trigonal Al6IrSi2 in P31m, No. 157, neutral Ir on the Al site (4-fold site), cell size N_atoms = 27 / rev-vdW-DF2 / DOS within ~0.4 eV of EF: 0.306 states/eV per atom
SrCrF4 in I4/mcm, O substituting for F, 1 in 16 / r2SCAN meta-GGA / net spin magnetisation per cell: 15 μB / maximum local spin moment: 3.237 μB
orthorhombic Ag2Cu2LiZn4 in Immm, No. 71 / MN15-L / DOS within ~0.4 eV of EF: 0.255 states/eV per atom
rhombohedral Al3Hf2Ir in R-3m, No. 166, neutral Hf on the Al site, pure-element reservoirs, 24-atom supercell / HSE06 hybrid DFT (remark: doubtful: it includes the strain energy of another functional's geometry) / E_form: 1.61 eV
tetragonal Bi2CaMgRb2 in P-4m2, No. 115, neutral Ca on the Mg site, cell size N_atoms = 24 / HSE06 hybrid DFT / calculated largest Eg near the Fermi energy: 1.202 eV / calculated energy of the lowest unoccupied state relative to the highest occupied state: 1.202 eV
TiV4Cr in C2/m, (010) surface, 10.4 Å film / optB88-vdW / calculated bandgap energy: 0.00 eV
Mg2Ir3Zn3 in Amm2, Co substituting for Ir (site 2 of 2), 1 in 9 / DFT (PBEsol) / DOS within ~0.4 eV of EF: 0.575 states/eV per atom / spin polarisation in the vicinity of the Fermi level: -18.95 % / net spin magnetisation per cell: 1.074 μB / maximum local spin moment: 1.120 μB
WMo2Se2Te4 in P-6m2, As substituting for Te (site 2 of 2), 1 in 16 / rVV10 (remark: doubtful: the moment doesn't fit the electron count, so bands are partly filled on this k-mesh) / net spin magnetisation per cell: 0.778 μB / maximum local spin moment: 0.121 μB
monoclinic AlIn2 in C2/c, No. 15, (001) face, d_slab = 6.7 Å / HSE06 hybrid DFT / DOS within ~0.2 eV of EF: 0.346 states/eV per atom
Pd3CuSe6 in R3, Fe substituting for Pd (site 1 of 3), 1 in 12 / BEEF-vdW (remark: doubtful) / substitution energy: 0.25 eV
Sn2O3 in C2/m, neutral O vacancy (site 1 of 3), 30-atom cell, O-rich / rVV10 / E_form: 3.57 eV
monoclinic MgSe4TeZn4 in Cm, No. 8 / r2SCAN meta-GGA / electron effective mass m*: 0.14 m_0
Ga2In2Se3Te, neutral Ga vacancy (next to 1 In, 1 Se and 2 Te) in a sheet, cell size N_atoms = 32 / DFT (PBEsol) (remark: doubtful) / work function φ: 5.74 eV
tetragonal C4Nb2TaTi in P4/mmm, No. 123, Zr incorporated on the Ta sublattice, 1 of 4 replaced / HSE06 hybrid DFT / DOS within ~0.4 eV of EF: 0.290 states/eV per atom
monoclinic antimony sulphoiodide in C2/m, No. 12, Te incorporated on the I sublattice, 1 of 12 replaced / rVV10 / substitution energy: 1.78 eV
rhombohedral Cu4Pt3 in R3m, No. 160, (11-20) face, d_slab = 4.0 Å / HISS (remark: doubtful: it includes the strain energy of another functional's geometry) / surface energy σ: 1.97 J m⁻²
RhCoNi4Al6 in Pmm2 / DFT (PBEsol) / DOS within ~0.4 eV of EF: 0.502 states/eV per atom / spin polarisation in the vicinity of the Fermi level: -1.08 % / maximum local spin moment: 0.339 μB
tetragonal MgPd2Pt in P4/mmm, No. 123, Zn incorporated on the Pd sublattice, 1 of 16 replaced / PET-OMAD-S (machine-learned potential) / substitution energy: -0.72 eV
triclinic Ag4Al5 in P-1, No. 2 / DFT (PBEsol) / Debye temperature (elastic): 295.0 K
trigonal Pt4Se5Te5Ti in P3m1, No. 156 / r2SCAN+D3(BJ) / lattice parameter a: 3.858 angstrom / c-axis length: 27.38 angstrom
monoclinic C3N5Ta3W5 in Pm, No. 6, neutral N vacancy (site 2 of 5), cell size N_atoms = 32 / TM / DOS within ~0.4 eV of EF: 0.418 states/eV per atom
WMoCrC3 in P3m1, neutral Mo vacancy, 24-atom cell / r2SCAN meta-GGA (remark: doubtful: the average over energy may be far from the value at the Fermi level itself, and can even change the other way) / DOS within ~0.4 eV of EF: 0.298 states/eV per atom
D019 Co3W in P6_3/mmc, No. 194, Pb incorporated on the W sublattice, 1 of 6 replaced / AM05 / DOS within ~0.4 eV of EF: 1.078 states/eV per atom / spin polarisation in the vicinity of the Fermi level: -6.51 % / net spin magnetisation per cell: 3.191 μB / maximum local spin moment: 0.260 μB
monoclinic Sb2SeTe2 in P2_1/m, No. 11 / PET-MAD-S 1.6+D3(BJ) (machine-learned potential) (remark: without LO-TO splitting) / highest optical phonon frequency at Γ: 191 1/cm; vs lab value: Sb2SeTe2 (rhombohedral tetradymite-type, R-3m): highest zone-centre phonon 168 cm⁻¹ (300 K, polarised micro-Raman)
rhombohedral Ba3Mo2O9 in R-3c, No. 167 / HSE06 hybrid DFT / formation enthalpy: -2.62 eV/atom
HfTa3C2 in P-3m1, Y substituting for Hf, 1 in 6 / r2SCAN+SOC / DOS within ~0.4 eV of EF: 0.487 states/eV per atom
Rh4Zn3Sb in I4/mmm, (100) surface, 6.5 Å film / r2SCAN+D3(BJ) / work function φ: 4.69 eV
tetragonal Ir9NiTi2 in P4/mmm, No. 123 / rMS-RPBEl / DOS within ~0.4 eV of EF: 0.929 states/eV per atom
tetragonal Ba2Nb5O9 in P4/mmm, No. 123, Ra incorporated on the Ba sublattice, 1 of 4 replaced / r2SCAN meta-GGA / DOS within ~0.4 eV of EF: 0.168 states/eV per atom
tetragonal AuIn4Ni in P4/mmm, No. 123 / PET-OMat-S (machine-learned potential) / elastic tensor component C44: 28.67 GPa / Poisson's ratio (Hill): 0.305 / polycrystalline longitudinal elastic wave velocity vl: 3.286 km/s / transverse sound velocity vt of the polycrystalline aggregate: 1.740 km/s / Debye temperature (elastic): 205.6 K
tetragonal HfIn2 in P4/mmm, No. 123, Hg incorporated on the In sublattice, 1 of 16 replaced / r2SCAN meta-GGA / lattice parameter a: 3.100 angstrom / c-axis length: 7.297 angstrom / mean distance between the dopant and its 9 nearest neighbours: 3.060 angstrom / ΔV_atom/V_atom: -0.475 %
ThCr2Si2-type GdIr2Si2, (100) face, d_slab = 4.0 Å / HSE06 hybrid DFT (remark: not the ground state) / work function φ: 4.49 eV